Calculated properties

Task: estimate the r2SCAN+rVV10 result for monoclinic C₁₈H₁₂N₆O₄Zn in C2, #5.
Answer: effective mass of holes in the a direction 5.4 m₀, hole effective mass along the b axis 10 m₀ and effective hole mass along the ab-plane normal 15 m₀

Q: What does r²SCAN give for orthorhombic Ca₄Pd₃Au intermetallic in Pmm2, #25?
A: The N(EF) is 0.35 per eV per atom.

Q: What does r2SCAN+rVV10 give for orthorhombic SrLaAgSe₃ (strontium lanthanum silver selenide) in Pnma, #62?
A: The atomic volume is 27.3 Å³ per atom.

Task: estimate the r2SCAN shifted to the HSE06 gap result for CaGeF6 in R-3.
Answer: static index of refraction (electronic only) 1.39, clamped-ion dielectric permittivity ε(∞) 1.94, refractive index n (λ = 589 nm) 1.40, long-wavelength Δn 0.002, birefringence at 589 nm 0.002 and Abbe coefficient 110

Task: estimate the r2SCAN+rVV10 result for triclinic C₉H₁₀ClNO₂ in P-1, #2.
Answer: atomic volume 9.5 Å³ per atom
In experiments on it, the volume is 9.97 Å³/atom (120 K, diffraction).

Task: estimate the r²SCAN result for orthorhombic SrPd₄B (strontium palladium boride) in Pnma, #62.
Answer: N(EF) 0.27 per eV per atom

Task: estimate the r2SCAN+rVV10 result for monoclinic K₆SBr₂Cl₂ in C2/m, #12.
Answer: enthalpy of formation -1.83 eV per atom

Q: What does r2SCAN+rVV10 give for RbAuUSeS2 in Cmcm?
A: The Vzz(Rb) is -2.51 ×10²¹ V/m², the asymmetry parameter of the electric field gradient at Rb is 0.48, the unsigned quadrupole coupling constant (QCC) of Rb is 8.12 MHz, the highest ν_NQR(Rb) is 4.21 MHz, the Vzz(Se) is -9.62 ×10²¹ V/m² and the asymmetry parameter of the electric field gradient at Se is 0.50.